optB88-vdW gives LaNiBi$_{2}$ in #129 a density of states within about 0.2 eV of the Fermi energy of 0.687 states/eV per atom. HSE06 predicts that MnFe$_{2}$Co$_{4}$Pd$_{2}$ in #156 has a density of states within about 0.2 eV of the Fermi energy of 0.366 states/eV per atom, a spin polarization ratio near the Fermi energy of -42.36 % and a maximum local spin moment of 3.602 Bohr magnetons. r2SCAN gives Sr$_{2}$Pd$_{2}$Al in #43 ((001)-plane biaxial strain: +2%) a volume of 25 A^3/atom. In the lab, unstrained Sr2Pd2Al (Fdd2) shows a volume of 24.52 Å³/atom (293 K, diffraction). HSE06 predicts that SrAgAl$_{3}$Ga$_{3}$ in #99 ((100)-plane biaxial strain: -0.5%) has a volume of 20 A^3/atom. PBEsol+DMFT predicts that Mg$_{4}$NiRhFe$_{2}$Sb$_{4}$ in #23 has a calculated energy band gap of 0.0 eV. PET-MAD-S 1.6 (machine-learned potential) gives Ga$_{2}$NP in #160 (at a pressure of 8 GPa) a volume of 15 A^3/atom. r2SCAN predicts that CaZn$_{3}$In in #107 has a lattice parameter a of 4.287 angstrom, a cell length c of 11.25 angstrom, a density ρ of 5.637 g/cm³, an average nearest-neighbor distance of 2.693 angstrom, a shortest center-to-vertex distance in the Zn coordination polyhedron of 2.516 angstrom and a longest Zn–X distance (X = first-shell neighbor) of 3.031 angstrom. MACE-MPA-0 (machine-learned potential) gives MgZn$_{4}$SSe$_{4}$ in #160 a bulk modulus K of 56 GPa. LDA gives V$_{2}$In in #63 a density of states within about 0.2 eV of the Fermi energy of 0.947 states/eV per atom, a G$_{H}$ of 66.06 GPa, a Hill-averaged Young's modulus of 174.7 GPa, an isotropic Poisson ratio (VRH) of 0.322, a longitudinal sound velocity v$_{l}$ (polycrystalline) of 5.599 km s⁻¹ and a v$_{t}$ (polycrystal) of 2.866 km s⁻¹. r2SCAN+D3(BJ) gives SO3 in P21/c (+1% uniaxial strain along [001]) a longest S–X distance (X = first-shell neighbor) of 1.401 angstrom and an average transverse strain of -0.141 %. r2SCAN predicts that LiCuN in Pmn21 has a density of states within about 0.2 eV of the Fermi energy of 0.436 states/eV per atom. PBEsol predicts that CaSiF6 in R-3 (-1% uniaxial strain along [0001]) has an optical absorption threshold at 10 per micron of 8.868 eV, a reflectance at 589 nm of 2.760 %, a n(589 nm) of 1.398, an extinction coefficient at 589 nm of 0.000, a n(193 nm) of 1.484 and an extinction coefficient at 193 nm of 0.000. r2SCAN gives Ca5Au4Tl in P4/mmm a formation energy per atom of -0.8 eV/atom. PBEsol gives HfCoC$_{2}$ in #129 a reflectance at 589 nm of 50.35 %, a n(589 nm) of 3.385 and a n(193 nm) of 1.806. HSE06 predicts that CsAuMnTe$_{2}$ in #67 (120° spiral magnetic order) has a maximum local spin moment of 4.410 Bohr magnetons. r2SCAN gives ordered MgS$_{0.125}$Se$_{0.875}$ in #156 (ε$_{biax}$ = -4.5% in the (0001) plane, all other strains zero) a CBM effective mass of 0.23 m_0. MACE-MPA-0 (machine-learned potential) predicts that PtCuNi2Al4 in Amm2 (remark: doubtful: it relaxed to a cell whose proportions differ from the given one's by over 8%; without LO-TO splitting) has a maximum zone-center phonon frequency (no LO-TO splitting) of 359 cm-1. PET-OMat-S (machine-learned potential) gives PdCo$_{2}$Pt$_{5}$Ni$_{2}$ in #10 (uniaxial strain ε = +2% along [100]) a strain energy of 3.713 meV atom⁻¹ and a uniaxial stress (+ tensile, − compressive) of 4.220 GPa. rVV10 predicts that C$_{26}$H$_{12}$S$_{8}$ in #2 has a formation energy per atom of 0.0 eV/atom. LDA gives NaHf2N3 in P-3m1 a calculated energy band gap of 1.9 eV. LDA gives a 2D form of copper(II) chloride (remark: doubtful) a WF of 6.8 eV. PBEsol gives Co$_{2}$Ir$_{3}$Al$_{4}$ in #47 (fixed Co$_{2}$Cu$_{3}$Al$_{4}$ cell) a net spin moment of 0.4 μB per atom. AM05 gives Au5In in P4/mmm a volume of 18 A^3/atom. r2SCAN predicts that wurtzite indium antimonide (uniaxial strain ε = +1.2% along [0001]) has a lattice parameter a of 4.615 angstrom, a cell length c of 7.702 angstrom, a density ρ of 5.530 g/cm³, an average nearest-neighbor distance of 2.842 angstrom, a shortest center-to-vertex distance in the In coordination polyhedron of 2.842 angstrom and a longest In–X distance (X = first-shell neighbor) of 2.864 angstrom. In experiments on InSb (P63mc), a = 4.571, c = 7.522 Å (nanostructure, X-ray diffraction). In experiments on unstrained InSb (cubic, F-43m), the density is 5.78 g/cm³.